First-principles data

| Formula | Space group | System | Method | Remark | Electronic part of the relative permittivity (ε_el) | experiment |
|---|---|---|---|---|---|---|
| AgI | F-43m | - | DFT (PBEsol) | - | 5.57 | electronic permittivity = 4.72 (zinc blende) |
| copper metaborate CuB2O4 | - | - | HSEsol | - | 3.18 | - |
| fluorite-type strontium chloride | Fm-3m | - | r2SCAN+rVV10 | - | 2.81 | electronic permittivity = 2.7 (fluorite, 80 K) |
| barium zinc tungstate | Fm-3m | - | HSEsol | - | 4.38 | - |
| zinc-blende AlAs | F-43m | - | B3LYP | - | 8.10 | electronic permittivity = 8.16 (300 K) |
| montebrasite (LiAlPO5H) | - | geometry: r2SCAN-rVV10 | r2SCAN meta-GGA | - | 2.65 | - |
| Li2SO4·H2O | P21 | on the r2SCAN structure | r2SCAN with independent particles and HSE06's gap | - | 2.25 | - |
| Ca2AlTaO6 | P21/c | - | r2SCAN meta-GGA | - | 3.99 | - |
| CsCl-type TlBr | Pm-3m | - | B3LYP | - | 4.65 | electronic permittivity = 5.41 (CsCl type) |
| zinc-blende GaP | F-43m | on the r2SCAN structure | r2SCAN with independent particles and HSE06's gap | - | 8.84 | electronic permittivity = 9.11 (cubic) |
| BaHo2CuO5 | Pnma | - | DFT (PBE) | - | 6.44 | - |
| beryllium aluminate | Pnma | - | HSEsol | - | 2.97 | - |
| LiIO3 | P63 | - | DFT (PBE) | - | 3.60 | electronic permittivity = 3.06 (along c, measured optical dielectric tensor) |
| frankdicksonite (barium fluoride) | - | - | r2SCAN+D3 | - | 2.28 | electronic permittivity = 2.157 (fluorite, 80 K) |
| Mg4Nb2O9 | P-3c1 | - | r2SCAN meta-GGA | - | 3.75 | - |
| wulfenite (PbMoO4) | I41/a | - | HSE06 hybrid DFT | - | 4.49 | - |
| cubic Sc2O3 | Ia-3 | - | HSEsol | - | 3.95 | electronic permittivity = 3.96 (square of refractive index) |
| perovskite samarium scandate | - | - | r2SCANh | - | 4.26 | - |
| ZnTm2BaO5 | Pnma | - | PBE0 | - | 3.93 | - |
| grossular garnet Al2Ca3Si3O12 | - | - | HSE06 hybrid DFT | - | 2.98 | - |
| zircon-type yttrium orthovanadate | - | - | HSE06 hybrid DFT | - | 3.74 | - |
| barium zinc pyrophosphate | P-1 | - | DFT (PBEsol) | - | 3.05 | - |
| high-temperature monoclinic MoBi2O6 | - | - | DFT (PBEsol) | - | 5.78 | - |
| magnesium thiogallate | C2/c | at the r2SCAN geometry | HSE06 hybrid DFT | on the structure from r²SCAN | 5.00 | - |
| boron carbide | Cm | - | DFT-LDA | - | 7.01 | - |
| rock-salt silver bromide | Fm-3m | at the r2SCAN geometry | r2SCAN with independent particles and r2SCAN's gap | - | 5.36 | electronic permittivity = 4.6 (from n squared) |
| Ag2Mo2O7 | P-1 | - | DFT-LDA | - | 7.35 | - |
| Be3Al2Si6O18 | P6/mcc | on the r2SCAN structure | r2SCAN with independent particles and G0W0's gap | - | 2.22 | - |
| Sr5Nb4O15 | P-3c1 | - | HSE06+D3 | - | 4.25 | - |
| europium(III) tungstate | C2/c | - | HSE06+D3 | D3 may have made this false | 3.79 | - |
| Ga2BaSi2O8 | C2/c | - | B3LYP | - | 2.59 | - |
| PbF2 | Fm-3m | - | HSE06+D3 | - | 3.05 | electronic permittivity = 2.9 (fluorite, approximate value) |